- BiTeCl (bismuth telluride chloride) [P6_3mc, No. 186]: DFT (PBE) unit cell dimension a 4.305 Å, c-axis length 13.983 Å; vs measured: a = 4.241 Å
- B2 ScRh [Pm-3m]: r2SCAN0 unit cell dimension a 3.197 Å; vs measured: a = 3.204 Å (diffraction)
- Y5Sn3 [P63/mcm]: r2SCAN0 unit cell dimension a 8.933 Å, c-axis length 6.592 Å; vs measured: a = 8.902, c = 6.536 Å (hexagonal, hP16)
- Nd10OSe14 [I41/acd]: HSEsol unit cell dimension a 15.524 Å, c-axis length 20.526 Å; vs measured: a = 15.598, c = 20.629 Å (293 K, diffraction)
- SrMn2As2 [P-3m1]: revPBE+D3 unit cell dimension a 4.145 Å, c-axis length 7.163 Å; vs measured: a = 4.296, c = 7.3 Å (trigonal CaAl2Si2-type, 300 K, hexagonal setting, powder XRD Rietveld)
- B-type samaria: vdW-DF2 unit cell dimension a 14.714 Å, b lattice parameter 3.679 Å, c-axis length 9.069 Å, angle between the a and c axes 100.42 deg; vs measured: a = 14.16, b = 3.621, c = 8.84 Å (powder X-ray diffraction, on the paper's own axes)
- EuIrGe3 [I4mm]: B3LYP unit cell dimension a 4.533 Å, c-axis length 10.189 Å; vs measured: a = 4.43, c = 10.041 Å (tetragonal BaNiSn3-type, powder XRD)
- BiCu3S3 [P212121]: optB86b-vdW unit cell dimension a 6.533 Å, b lattice parameter 7.491 Å, c-axis length 10.611 Å; vs measured: a = 6.706 Å (300 K, powder XRD, on the paper's own axes)
- α-ThSi2-type LaSi2 [I41/amd]: DFT (PBEsol) unit cell dimension a 4.264 Å, c-axis length 13.853 Å; vs measured: a = 4.28, c = 13.75 Å (C_c (ThSi2 type))
- GdFe3(BO3)4 [R32]: PBE0 unit cell dimension a 9.551 Å, c-axis length 7.607 Å; vs measured: a = 9.52, c = 7.544 Å (trigonal huntite type, single crystal, 293 K, hexagonal setting, single-crystal X-ray diffraction)
- orthorhombic holmium orthoferrite: r2SCAN+rVV10 unit cell dimension a 5.577 Å, b lattice parameter 7.540 Å, c-axis length 5.214 Å; vs measured: a = 5.591, b = 7.602, c = 5.278 Å (orthorhombic perovskite, 300 K, Pnma setting, powder X-ray diffraction, on the paper's own axes)
- K2SO4 [Pnma]: RPBE unit cell dimension a 7.855 Å, b lattice parameter 6.039 Å, c-axis length 10.633 Å; vs measured: a = 7.476, b = 5.763, c = 10.071 Å (diffraction, on the paper's own axes)
- cesium silver indium chloride double perovskite: DFT (r2SCAN) unit cell dimension a 10.521 Å; vs measured: a = 10.481 Å (cubic double perovskite (elpasolite), powder XRD)
- Ca10Ge16B6O51 [Pba2, No. 32]: PBE+D3 unit cell dimension a 15.182 Å, b lattice parameter 26.481 Å, c-axis length 4.747 Å
- monoclinic arsenic tritelluride: DFT (r2SCAN) unit cell dimension a 15.045 Å, b lattice parameter 4.029 Å, c-axis length 10.179 Å, angle between the a and c axes 94.01 deg; vs measured: a = 14.4 Å (300 K, on the paper's own axes)
- Ba5(BO3)3F [Pnma]: revPBE+D3 unit cell dimension a 7.636 Å, b lattice parameter 14.910 Å, c-axis length 10.347 Å; vs measured: a = 7.608, b = 14.83, c = 10.287 Å (293 K, diffraction, on the paper's own axes)